Simulation summary

monoclinic Ag2CuSn (Pm, no. 6) / DFT (PBEsol) / mean distance from Cu to its 12 nearest neighbours 2.856 Å
cubic gallium(III) phosphide / DFT (r2SCAN) / Vickers hardness (empirical estimate) 8.467 GPa / longitudinal speed of sound in a polycrystal 6.375 km/s / transverse speed of sound in a polycrystal 3.713 km/s / elastic Debye temperature 447.6 K [experimental value: Knoop hardness = 964 kgf/mm², or 9.45 GPa (zincblende), longitudinal speed of sound = 6.32 km/s (298 K), transverse speed of sound = 3.75 km/s, Debye temperature = 446 K (sphalerite)]
orthorhombic AsIn2Li4Sb (Pmma, no. 51), m/n superlattice, m = 2, n = 2 / PBE+D3 (remark: doubtful) / density of states within about 0.4 eV of the Fermi level 0.312 states/eV per atom
platinum(IV) oxide (PtO2), nanosheet, bilayer, 0° twist, O atop O / DFT (LDA) / binding energy of the two layers 0.053 J/m²
gallium(III) antimonide-I / optB86b-vdW / volume 29 Å³/atom
BiSbSeTe2, sheet, two layers, turned 180°, Te over Sb / r2SCAN+rVV10 (remark: doubtful) / electron affinity 4.3 eV
hexagonal AgBaBi (P63/mmc, no. 194) / DFT (PBE) / shear modulus (Hill average) 21.49 GPa / Young's modulus (Hill average) 53.24 GPa / elastic constant C11 79.50 GPa / elastic constant C12 29.06 GPa / elastic constant C13 16.58 GPa / elastic constant C33 42.02 GPa
trigonal C2GePb4Sn (P3m1, no. 156), m/n superlattice, m = 1, n = 1 / DFT (LDA) / density of states within about 0.4 eV of the Fermi level 0.376 states/eV per atom
monoclinic Co4Pd (C2/m, no. 12) / DFT (r2SCAN) / magnetic moment 1.5 μB/atom
orthorhombic CoCu2Pt2RuTi2 (Pmmm, no. 47), m/n superlattice, m = 1, n = 1 / DFT (PBEsol) / mean distance from Ru to its 12 nearest neighbours 2.682 Å
triclinic NbO8TaY2 (P-1, no. 2), m/n superlattice, m = 2, n = 2 / SCAN (remark: doubtful) / electron effective mass 4.10 m_e
C2NbSb, nanosheet, bilayer, 180° twist, Sb on top of Sb / PBE+D3(BJ) / binding energy of the two layers 0.484 J/m²
hexagonal N3NbTa2 (P-6, no. 174) / DFT (PBEsol) / formation energy -1.4 eV/atom
tetragonal Al2AsSb (P-4m2, no. 115), m/n superlattice, m = 3, n = 3 / DFT (PBE) / volume 27 Å³/atom
tetragonal CdMgO2 (P-4m2, no. 115) / MACE-MPA-0 (machine-learned potential) / formation energy -1.9 eV/atom
monoclinic Ge3Pd4Si (Pm, no. 6) / SCAN / density of states within about 0.4 eV of the Fermi level 0.262 states/eV per atom
orthorhombic InSSeTa (Pmm2, no. 25), m/n superlattice, m = 1, n = 1 / revPBE / formation energy -0.7 eV/atom
rhombohedral CuLiO6Ta2 (R32, no. 155), m/n superlattice, m = 1, n = 1 / DFT (PBE) (remark: doubtful) / hole mass (harmonic mean over directions) 3.559 m_e
MnCoSi (P63/mmc) / DFT (PBEsol) / formation energy -0.5 eV/atom
CoCu (P4/mmm), 1 + 1 superlattice / DFT (r2SCAN) / magnetic moment 0.9 μB/atom
fcc platinum / MS2 / volume 15 Å³/atom [experimental value: volume = 15.09 Å³/atom (diffraction)]
trigonal CHfMoN (P-3m1, no. 164), m/n superlattice, m = 2, n = 2 / optB88-vdW (remark: doubtful: it includes the strain energy of another functional's geometry) / formation energy -0.7 eV/atom
monoclinic AlGa3N2PSb (Pm, no. 6), m/n superlattice, m = 2, n = 2 / DFT (LDA) / density of states within about 0.4 eV of the Fermi level 0.174 states/eV per atom
molybdenum(IV) telluride (MoTe2), nanosheet, 2L, θ = 0°, Te-over-hollow registry / rev-vdW-DF2 (remark: doubtful) / binding energy of the two layers 0.357 J/m²
orthorhombic O4TiV (Pnc2, no. 30) / DFT (PBEsol) / volume 10 Å³/atom
trigonal PdSeTe (P3m1, no. 156) / DFT (LDA) / density of states within about 0.4 eV of the Fermi level 0.427 states/eV per atom
trigonal GeS2Se2Sn (P3m1, no. 156), m/n superlattice, m = 2, n = 2 / PET-MAD-S 1.6+D3(BJ) (machine-learned potential) / shear modulus (Hill average) 18.84 GPa / Young's modulus (Hill average) 48.57 GPa / elastic constant C11 115.8 GPa / elastic constant C12 50.63 GPa / elastic constant C13 13.79 GPa / elastic constant C33 34.43 GPa
EuCd2SbAs (P3m1), 1 + 1 superlattice / DFT (PBE) / density 6.829 g/cm³ / mean distance to the nearest neighbour 2.903 Å / lattice constant a 4.650 Å / lattice constant c 7.446 Å / mean distance from As to its 7 nearest neighbours 2.965 Å / mean distance from Sb to its 7 nearest neighbours 3.078 Å
trigonal In3NPSb (P3m1, no. 156) / DFT (PBE) / volume 26 Å³/atom
monoclinic CoCu2NiTi4 (P21/m, no. 11), m/n superlattice, m = 2, n = 2 / PET-OMat-S (machine-learned potential) / formation energy -0.2 eV/atom
HfZrCN (P-6m2), 2 + 2 superlattice / DFT (PBE) / formation energy -1.2 eV/atom
Hf3Ti (P4/mmm) / DFT (PBE) / density of states within about 0.4 eV of the Fermi level 1.570 states/eV per atom